Within optB88-vdW, monoclinic LiN3 (C2/m) is found to have an isotropic shear modulus of 14.0 GPa, an isotropic Young's modulus of 37.5 GPa, an isotropic Poisson's ratio of 0.341, an elastic constant C11 of 71.5 GPa, an elastic constant C12 of 21.1 GPa and an elastic constant C13 of 15.0 GPa.
tetragonal GeO2 was studied in optB88-vdW, where its isotropic shear modulus equals 125 GPa, its isotropic Young's modulus equals 315 GPa, its isotropic Poisson's ratio equals 0.257, its elastic constant C11 equals 274 GPa, its elastic constant C12 equals 165 GPa and its elastic constant C13 equals 155 GPa. Measurements on it find a shear modulus of 150.8 GPa (rutile structure, 298 K, isotropic average), a Young's modulus of 378 GPa (tetragonal), a Poisson's ratio of 0.26 (tetragonal), a C11 of 337.2 GPa (rutile structure, 298 K), a C12 of 188.2 GPa (single crystal, ultrasonics) and a C13 of 187.4 GPa (rutile structure, 298 K).